First-principles data

[PBEsol] Zr₂Ti₃NbN₆ (P3m1), neutral Ti_Nb center, 48-atom cell, from the pure elements: defect formation enthalpy ΔHf = -1.41 eV
[HSE06] HgP₂ (P4₃2₁2), (001) surface, 19.6 Å film: calculated bandgap energy = 1.94 eV
[r2SCAN0] SnGe4Se4Te (Cm), neutral Te interstitial, 30-atom cell (remark: doubtful): calculated largest energy gap near the Fermi level = 0.685 eV, calculated highest occupied to lowest unoccupied eigenvalue gap = 0.685 eV
[r2SCAN] HfAsO₄F (C2/m), Cl_O center (site 1 of 3), 1 in 16: ΔE_sub = 3.02 eV
[PET-OMAD-S (machine-learned potential)] SrPdTe (I4₁md): elastic tensor component C44 = 17.81 GPa, Poisson's ratio (Voigt–Reuss–Hill average) = 0.333, speed of sound (longitudinal, polycrystalline) = 3.660 km/s, polycrystalline transverse sound velocity = 1.833 km/s, Debye temperature (elastic) = 205.4 K
[PBEsol] K2AlF6 (P-3m1) (remark: doubtful: a missing or small moment may come from starting with too little spin, or none): density of electronic states g(E) within roughly 0.2 eV on either side of the Fermi level = 1.422 states/eV per atom
[r2SCAN] InAl₄BAs₆ (P3m1), Zn_In center, 1 in 4 (remark: doubtful: the moment doesn't fit the electron count, so bands are partly filled on this k-mesh): total spin moment per cell = 0.556 μB, highest spin moment of any atom = 0.044 μB
[HSE06] TiO₂-II, Hf_Ti center, 1 in 16: calculated largest energy gap near the Fermi level = 4.249 eV, calculated highest occupied to lowest unoccupied eigenvalue gap = 4.249 eV; vs lab value: TiO2 (Pbcn): band gap = 3.18 eV (powder, nanostructure, valence-loss EELS and UV-VIS diffuse reflectance)